Calculated properties

## bcc tantalum, pressure: 4 GPa
DFT (r2SCAN) results
average volume per atom: 17.8 Å3/atom
experiment: Ta (Im-3m) at ambient pressure: volume = 18.06 Å³/atom (diffraction)

## tetragonal Fe3Co3Ni4 (space group P4mm)
MEAM (force field) results
average volume per atom: 11.3 Å3/atom

## WTi2V2C5 (space group R3m), +1.6% biaxial strain in the (0001) plane
GFN1-xTB (tight binding) results
average volume per atom: 9.3 Å3/atom

## monoclinic Be3ZnO3Se (space group Pm)
SevenNet-0+D3(BJ) (machine-learned potential) results
average volume per atom: 11.1 Å3/atom

## orthorhombic barium titanate, -1.6% isotropic strain within the (001) plane
DFT (PBEsol) results
average volume per atom: 12.4 Å3/atom
experiment: unstrained BaTiO3 (Amm2): volume = 12.87 Å³/atom (diffraction)

## wurtzite gallium arsenide, +3.6% strain applied along the [0001] axis
GFN1-xTB (tight binding) results
average volume per atom: 24.6 Å3/atom
experiment: unstrained GaAs (F-43m): volume = 22.59 Å³/atom (diffraction)

## Y4BiAsO4 (space group C2/m), -1.5% uniaxial strain along [010]
vdW-DF results
average volume per atom: 20.1 Å3/atom

## rhombohedral VGe2Bi (space group R3m)
rev-vdW-DF2 results
average volume per atom: 21.6 Å3/atom

## bcc niobium
RPBE results
average volume per atom: 18.4 Å3/atom
experiment: volume = 18.07 Å³/atom (diffraction)

## ZrMoCN (space group R3m)
PET-OMAD-S (machine-learned potential) results
average volume per atom: 11.0 Å3/atom

## rhombohedral Zn3Al2O6 (space group R3m)
SevenNet-l3i5 (machine-learned potential) results
average volume per atom: 10.9 Å3/atom

## hexagonal strontium digermanide (space group P6/mmm)
PET-OMat-S (machine-learned potential) results
average volume per atom: 26.5 Å3/atom
experiment: SrGe2 (P-3m1): volume = 25.11 Å³/atom (diffraction)

## orthorhombic Ca3SnSe4 (space group Pmmm)
DFT (PBEsol) results
average volume per atom: 25.8 Å3/atom

## orthorhombic LiYZr2O6 (space group Amm2)
SevenNet-0 (machine-learned potential) results
average volume per atom: 14.5 Å3/atom

## tetragonal ordered Ga0.125Al0.875N (space group P4/mmm)
DFT (PBEsol) results
average volume per atom: 8.4 Å3/atom

## α-germanium telluride (space group R3m), -0.8% isotropic strain within the (10-10) plane
PET-OMAD-S (machine-learned potential) results
average volume per atom: 25.9 Å3/atom
experiment: unstrained GeTe (Fm-3m): volume = 27.27 Å³/atom (diffraction)